K$_{2}$NiF$_{2}$Br$_{2}$ in C2/m, no. 12 by PBEsol+U => maximum site-projected spin moment 1.710 Bohr magnetons
γ-Ni$_{2}$SiO$_{4}$ by vdW-DF => maximum site-projected spin moment 1.577 Bohr magnetons; vs observed: Ni2SiO4 (Pnma): ordered moment = 2.08 μB (for Ni, 2 K, neutron powder diffraction)